Calculated properties

* Ge2C in No. 227: PET-OMAD-S (machine-learned potential) volume 14.3 Å³/atom
* Pb2AuTaO6 in No. 225: GGA-PBE volume 14.3 Å³/atom
* Rh3Cu4Al5 in No. 35: GGA-PBE volume 14.1 Å³/atom
* InAl5N6 in No. 156, at 10 GPa: SCAN volume 10.7 Å³/atom
* brannerite-type MnV2O6 in No. 12: GGA-PBEsol volume 10.8 Å³/atom [lab value: volume 11.39 Å³/atom (diffraction)]
* TiHf2SiO8 in No. 6: GGA-PBEsol volume 10.7 Å³/atom
* Al4NP2As in No. 38, at 8 GPa: PET-MAD-S 1.6 (machine-learned potential) volume 16.8 Å³/atom
* VHfZrNbO8 in No. 82, at 4.5 GPa: r²SCAN volume 10.6 Å³/atom